{"formula": "orthorhombic PbZn3S2Se2", "sg": "Pmm2, no. 25", "xc": "HSE", "calculated band-gap energy [eV]": 1.67}
{"formula": "monoclinic AuCrTe2", "sg": "Cm, no. 8", "case": "lattice fixed to that of AgCrTe2", "xc": "HSE", "calculated band-gap energy [eV]": 0.00}
{"formula": "cubic Pd3Cd7", "sg": "Im-3m, no. 229", "xc": "LDA+SOC", "calculated band-gap energy [eV]": 0.00}
{"formula": "triclinic C10H14MgN4O8", "sg": "P-1, no. 2", "case": "under biaxial strain of +1.5% in the (001) plane", "xc": "CAM-B3LYP", "calculated band-gap energy [eV]": 8.09}
{"formula": "rhombohedral Rb2KIn3Sb2", "sg": "R-3m, no. 166", "xc": "GGA-PBEsol", "calculated band-gap energy [eV]": 0.00}
{"formula": "orthorhombic Pt4NiAl2Co3", "sg": "Amm2, no. 38", "xc": "HISS", "calculated band-gap energy [eV]": 0.00}
{"formula": "hexagonal Ca2PdCuP2", "sg": "P-6m2, no. 187", "case": "+2% biaxial (0001) strain at constant perpendicular cell length", "xc": "HSE", "calculated band-gap energy [eV]": 0.00}
{"formula": "orthorhombic ordered GaOCl0.5Br0.5", "sg": "Pmm2, no. 25", "xc": "r2SCAN+D3(BJ)", "calculated band-gap energy [eV]": 3.27}
{"formula": "monoclinic La3YAu4Si4", "sg": "C2/m, no. 12", "xc": "HSE", "calculated band-gap energy [eV]": 0.00}
{"formula": "CsTlIn2Cl4", "sg": "P2/m", "xc": "HSE12", "calculated band-gap energy [eV]": 3.14}
{"formula": "NbMoCo8Al2", "sg": "P3m1", "xc": "HSE", "calculated band-gap energy [eV]": 0.00}
{"formula": "cubic Co3NiAl4", "sg": "Im-3m, no. 229", "case": "lattice fixed to that of Co3PtAl4", "xc": "PBEsol+DMFT", "calculated band-gap energy [eV]": 0.00}
{"formula": "Ba6SSe3Te2", "sg": "C2/m", "case": "-2.4% biaxial strain in the (100) plane, other dimensions held", "xc": "HSE", "calculated band-gap energy [eV]": 2.35}
{"formula": "tetragonal Ga2Te5", "sg": "I4/m, no. 87", "observed": "Ga2Te5 (I4/m): smallest direct gap = 1.36 eV (film, optical absorption corrected for scattering)", "xc": "MS-PBEl", "calculated band-gap energy [eV]": 1.14}
{"formula": "orthorhombic NbRuIrCu", "sg": "Pmmm, no. 47", "case": "+2.4% biaxial (001) strain at constant perpendicular cell length", "xc": "rMGGAC", "calculated band-gap energy [eV]": 0.00}
{"formula": "Zr4TiO5", "sg": "C2/m", "xc": "LDA+U", "calculated band-gap energy [eV]": 0.00}